Q: What does r²SCAN give for a 2D sheet of VF4?
A: The calculated largest spacing between adjacent energy levels near the Fermi level is 2.054 eV and the calculated gap between the highest occupied and lowest unoccupied levels is 1.189 eV.

Q: What does PBE0@PBE give for a neutral oxygen vacancy defect (Vac_O) (next to 3 Mg and 1 Zn) in trigonal MgZnO2 [P3m1] (periodic cell with 36 atoms)?
A: The calculated largest spacing between adjacent energy levels near the Fermi level is 3.152 eV and the calculated gap between the highest occupied and lowest unoccupied levels is 3.152 eV.
In experiments on MgZnO2 (alloy, P63mc), the band gap is 4.5 eV (film).